AgI in Pc by DFT-HSE06 → calculated Eg^dir 2.02 eV; vs expt.: AgI (wurtzite, P63mc): band gap 2.8 eV (300 K)
Bi4I3Br in Cmc21 by r²SCAN+rVV10 → magnetization M 0.00 μB per atom
thallous triiodide in C2/m by r²SCAN+rVV10 → volumetric mass density 5.82 g/cm³, cohesive energy per atom 2.02 eV per atom
cesium copper phosphide (Cs₂CuP) in Cmcm, temperature: 300 by Boltzmann equation in PET-OMat, on a structure that the potential relaxed and DFT didn't → relative weight of the Wigner coherence term in κ_lat at 300 K (BTE with an ML interatomic potential) 24 %, fractional four-phonon scattering rate Γ4/Γ_tot of heat-carrying phonons at 300 K from the Boltzmann transport equation (BTE) using an ML interatomic potential 18 %, phonon mean free path at which the normalized cumulative κL reaches 0.5 (BTE with an MLFF, T = 300 K) 3.5 nm
lithium tetraiodogallate in Pc by r²SCAN+rVV10 → formation enthalpy -0.83 eV per atom
erbium aluminum germanide (Er₂AlGe₂) in P4/mbm by PBEsol, Reuss's bound at 300 K → PBEsol-calculated K_Reuss at 300 K 82.2 GPa
copper antimony disulphide in Pnma by DFT-r2SCAN → formation enthalpy -0.27 eV per atom; vs expt.: formation enthalpy -127 kJ/mol (at 298 K, by electromotive force measurements)
AgPbSF in P4/nmm by DFT-HSE06 → calculated band gap 2.23 eV
Cu₅Te₂Br in P2₁2₁2₁ by DFT-r2SCAN → formation enthalpy -0.09 eV per atom
CuBe3 in I4/mmm by linear response in r²SCAN → dimensionless e-ph coupling constant 0.36
RbN3 in C2/m by DFT-HSE06 → calculated Eg^dir 5.80 eV
indium aluminum antimonide (InAlSb₂) in P3m1 by r²SCAN+rVV10 → volumetric mass density 5.03 g/cm³, energy above the lowest-energy combination of other phases 24 meV atom⁻¹, cohesive energy per atom 3.19 eV per atom
thallium lanthanum copper selenide (TlLa₂CuSe₄) in Cmcm, temperature: 300 by Boltzmann equation in PET-MAD, on a structure that the potential relaxed and DFT didn't → relative weight of the Wigner coherence term in κ_lat at 300 K (BTE with an ML interatomic potential) 24 %, fractional four-phonon scattering rate Γ4/Γ_tot of heat-carrying phonons at 300 K from the Boltzmann transport equation (BTE) using an ML interatomic potential 24 %, phonon mean free path at which the normalized cumulative κL reaches 0.5 (BTE with an MLFF, T = 300 K) 2.9 nm
yttrium platinum phosphide (YPtP) in P6̄m2 by DFT-r2SCAN → volumetric mass density 9.16 g/cm³, cohesive energy per atom 5.91 eV per atom, DOS at the Fermi level 0.356 per eV per atom
BaGa₃Sn intermetallic in I4mm by DFT-r2SCAN → volumetric mass density 6.20 g/cm³, energy above the lowest-energy combination of other phases 18 meV atom⁻¹, cohesive energy per atom 3.23 eV per atom, DOS at the Fermi level 0.23 per eV per atom
lead tin nitride (PbSn₁₁N₁₆) in P4̄m2 by DFT-HSE06 → volumetric mass density 7.83 g/cm³, energy above the lowest-energy combination of other phases 300 meV atom⁻¹
Ga₃Nb₃Si₂O₁₃ in P6̄2m by DFT-r2SCAN → calculated EP at the smallest direct gap 0.00 eV
InGa₂Se₂S in P1 by a fit to the RPA's screening (on r²SCAN's bands) → screening wave vector 1.20 Å⁻¹
zinc beryllium selenide (ZnBeSe₂) in I4̄2d by DFT-r2SCAN → formation enthalpy -0.88 eV per atom
Heusler Ni2HfAl in Fm-3m by DFT-r2SCAN → magnetization M 0.00 μB per atom
magnesium beryllium phosphide (Mg₂BeP₂) in P3m1, start: r²SCAN by GW (G0W0 from r²SCAN) → calculated band gap 1.76 eV
Sr2Cd in I4/mmm by PBEsol with the coupling to phonons → Sommerfeld constant γ 6.32 mJ/(mol K²)
Ca₂BCF₃ in Pcca by r²SCAN+rVV10 → volumetric mass density 3.10 g/cm³, energy above the lowest-energy combination of other phases 7 meV atom⁻¹, cohesive energy per atom 5.92 eV per atom
calcium indium telluride (CaIn₂Te₃) in Immm by r²SCAN+rVV10, for the best-conducting or the mean polarisation → energy of the lowest-lying plasmon mode for the most conducting or the mean polarization 1.42 eV
PbSnI4 in Pmm2 by r²SCAN, averaged at 300 K → average hole effective mass 0.61 m_e
titanium aluminum hydride (Ti₃AlH) in Pm3̄m by DFT-r2SCAN → cell volume per atom 13.5 A^3/atom
SrZr₄(AsO₄)₆ in R3̄ by GW (G0W0 from r²SCAN) → calculated band gap 7.58 eV
Cs2KAsO4 in Imm2 by DFT-r2SCAN → magnetization M 0.00 μB per atom
C₃SeCl in P2/c by DFT-HSE06 → calculated band gap 2.09 eV
zirconium zinc antimonide (Zr₅ZnSb₃) in P6₃/mcm by DFT-r2SCAN → formation enthalpy -0.81 eV per atom
strontium copper arsenide (SrCuAs) in P6₃/mmc by DFT-r2SCAN → frequency of the softest of the zone-centre optic and cell-doubling modes calculated with r2SCAN 49 cm^-1
Li2Ni3Si4 in P-3m1 by DFT-r2SCAN → cell volume per atom 13.2 A^3/atom